First-principles data

IrNi3Ge2Si2 (No. 107) / PBE / near-Fermi-level density of states (DOS, window half-width ≈ 0.2 eV): 0.239 states/eV per atom
Al2GeSiO7 (Cm) / r2SCAN / ΔHf: -2.77 eV per atom
Pd, neutral H in an interstitial position, supercell of 27 atoms / r²SCAN+rVV10 (remark: doubtful) / near-Fermi-level density of states (DOS, window half-width ≈ 0.4 eV): 1.421 states/eV per atom
Al2NP(11-20) surface (No. 156), 5.2 Å thick / r2SCAN / specific surface energy: 0.80 J/m2
MoNbSSe3 (No. 156), neutral Nb-site vacancy, relative to the pure elements, supercell of 24 atoms / optB88-vdW (remark: doubtful: it includes the strain energy of another functional's geometry) / E_form: 3.51 eV
BAlPSb (No. 25) / PBE / a-axis length: 3.543 Å / cell length b: 3.851 Å / c-axis length: 5.690 Å
TiNbO4 (Cmmm), (010) surface, 6.8 Å film / PBEsol / near-Fermi-level density of states (DOS, window half-width ≈ 0.2 eV): 0.686 states/eV per atom
TiHfSr2O6 (No. 87), neutral Hf-on-Ti antisite, supercell of 40 atoms / PBEsol / average nearest-neighbor outward relaxation at the defect site: 0.077 Å / displacement d_max of the most displaced host atom: 0.144 Å
FeNaAs(100) surface (No. 129), 7.7 Å thick / PET-MAD-S 1.6 (machine-learned potential) / specific surface energy: 1.16 J/m2
3R-MoSe2 (No. 160), ultrathin sheet, number of layers: 5 / HSE06@PBE (remark: doubtful) / ionization potential: 4.81 eV
CuAl, (001)-oriented slab, approximately 13 Å thick, indexed in the ordered unit cell, with Au on the outermost Cu sites / r2SCAN / near-Fermi-level density of states (DOS, window half-width ≈ 0.2 eV): 0.275 states/eV per atom
Si4Ge3C (P-43m) / optB88-vdW / near-Fermi-level density of states (DOS, window half-width ≈ 0.4 eV): 0.069 states/eV per atom / SiGe–SiC mixing energy (F-43m endmembers as reference): 278.0 meV/atom
ZnO (F-43m), (110) surface, 8.2 Å film / PBE0@PBE / conduction band minimum below the vacuum level: 4.32 eV; vs experimental value: ZnO (P63mc): electron affinity = 4.3 eV
WMo5 (C2/m), (100) surface, 3.8 Å film / r2SCAN / near-Fermi-level density of states (DOS, window half-width ≈ 0.2 eV): 1.092 states/eV per atom
wurtzite AlAs (P63mc), neutral Cu interstitial, 36-atom cell / PBEsol (remark: doubtful) / total spin magnetic moment of the cell: 0.500 Bohr magnetons / largest local spin magnetic moment μ_spin: 0.057 Bohr magnetons
MnNbGe4(100) surface (No. 12), 4.2 Å thick / PBE / net magnetic moment μ: 0.52 Bohr magnetons per atom
cubic Ag2O(111) surface (No. 224), 8.1 Å thick / PBEsol / calculated bandgap: 0.57 eV; vs experimental value: bulk Ag2O (Pn-3m): band gap = 1.2 eV
beta-ZrNCl, neutral N-site vacancy, relative to the pure elements, supercell of 24 atoms / LDA (remark: doubtful: it includes the strain energy of another functional's geometry) / E_form: 3.80 eV
Co2NiSi6 (P-3m1), (10-10) surface, 13.1 Å film / LDA / electron work function: 5.10 eV
Co2Hf (No. 227) / RPBE / near-Fermi-level density of states (DOS, window half-width ≈ 0.4 eV): 1.283 states/eV per atom
Cu / PBEsol / average volume per atom: 11.3 Å³ per atom; vs experimental value: volume = 11.60 Å³/atom (diffraction)
NiAl3 (R-3m), (11-20) surface, 8.4 Å film / vdW-DF-cx / electron work function: 4.04 eV
BiBa2SbS6 (No. 12) / AM05 (remark: doubtful: it includes the strain energy of another functional's geometry) / ΔHf: -0.89 eV per atom
MgSnO2 (No. 39) / rev-vdW-DF2 / a-axis length: 10.41 Å / cell length b: 4.526 Å / c-axis length: 4.533 Å / crystallographic density Dx: 5.445 g/cc / average distance from each atom to its closest neighbor: 2.063 Å / average interlayer spacing: 10.41 Å